CoHC5O4 (C2/m): theory against experiment

Volume: calculated: DFT (r2SCAN) 9.92 Å³/atom | lab: 10.00 Å³/atom (150 K, diffraction); 10.00 Å³/atom (100 K, diffraction)